HSE12s gives Lu<sub>2</sub>ZnIn (P4/mmm) a volume of 23.6 Å³ per atom.

N12 gives ZnNi<sub>2</sub>Ga (Fm-3m) a lowest optical phonon at the zone centre (negative if imaginary) of 173.3 cm⁻¹.

HSE06 predicts that B19 VPt (Pmma) (+1.6% uniaxial deformation along [010], cell otherwise fixed) has a density of states within about 0.2 eV of the Fermi level of 0.773 states/eV per atom, a mean Fermi velocity of 4.020 10⁵ m/s, an energy relative to the unstrained cell of 5.972 meV/atom and a uniaxial stress, positive in tension of 8.423 GPa.

PBEsol+DMFT gives La<sub>2</sub>Rh<sub>4</sub>FeNiB<sub>2</sub> (I4/mmm) a largest lasting moment of a d shell in the paramagnet of 2.034 μB and a largest instantaneous moment of a d shell of 2.376 μB.

MACE-MPA-0 (machine-learned potential) predicts that RuAgO<sub>4</sub> (I-4) has a volume of 20.1 Å³ per atom.

PBEsol predicts that SrMo<sub>2</sub>Si<sub>2</sub>C (P4/mmm) has a bulk modulus of 155 GPa.

r2SCAN gives Au<sub>2</sub>HgSiTe<sub>4</sub> (I-42m) a calculated band gap of 0.00 eV.

r2SCAN+rVV10 gives CuInO<sub>2</sub> (R-3m) (same cell size and shape as CuTlO<sub>2</sub>) a calculated band gap of 0.32 eV.

PBEsol gives CaO<sub>3</sub> (Aea2) (ε<sub>biax</sub> = +1.5% in the (001) plane) (remark: without LO-TO splitting) a top optical phonon of 926 cm⁻¹.

HISS gives Ca<sub>2</sub>Zn<sub>5</sub>O<sub>7</sub> (R3m) a calculated band gap of 3.23 eV.

HISS+SOC predicts that RbHgInF<sub>6</sub> (P312) has an elastic constant C33 of 22.25 GPa, an elastic constant C44 of 10.37 GPa, a Poisson's ratio (Hill average) of 0.334, a longitudinal speed of sound in a polycrystal of 2.904 km/s, a transverse speed of sound in a polycrystal of 1.451 km/s and an elastic Debye temperature of 179.0 K.

HSE06 predicts that Ba<sub>3</sub>In<sub>2</sub>As<sub>3</sub>P (C2) (3 GPa) has a calculated band gap of 1.55 eV.

PBEsol predicts that fluorite-type CoSi<sub>2</sub> (Fm-3m) (under uniaxial strain of -1% in the [111] direction) has a resistivity from phonons at 300 K (in the basal plane) of 9.037 μΩ cm, a resistivity from phonons at 300 K (along c) of 8.954 μΩ cm, an electron-phonon coupling constant λ of 0.379 and an electrons' mean free path at 300 K of 10.90 nm. Experimentally, unstrained CoSi2 (fluorite, Fm-3m) has a resistivity of 15 μΩ cm (298 K, approximate).

PBEsol gives Ba<sub>3</sub>FeNb<sub>2</sub>O<sub>9</sub> (P-3m1) an elastic constant C13 of 95.14 GPa, an elastic constant C33 of 277.6 GPa, an elastic constant C44 of 74.28 GPa, a largest spin moment on one atom of 3.588 μB, a Poisson's ratio (Hill average) of 0.279 and a longitudinal speed of sound in a polycrystal of 6.310 km/s.

HSE06 gives wurtzite GaN (P6<sub>3</sub>mc) (under uniaxial strain of +1.2% in the [1-100] direction) a calculated smallest direct gap of 3.118 eV. When unstrained GaN (P63mc) is measured, the band gap is 3.45 eV (298 K, direct).

r2SCAN gives Cu2SnTe3 (Imm2) a lattice constant a of 4.362 Å, a lattice constant b of 12.98 Å, a lattice constant c of 6.081 Å, a density of 6.060 g/cm³, a mean distance to the nearest neighbour of 2.610 Å and a shortest distance from Cu to its first shell of neighbours of 2.571 Å. Measurements on it find a = 4.274, b = 12.833 Å (powder XRD, on the paper's own axes). Measurements on Cu2SnTe3 (cubic, F-43m) find a density of 6.23 g/cm³.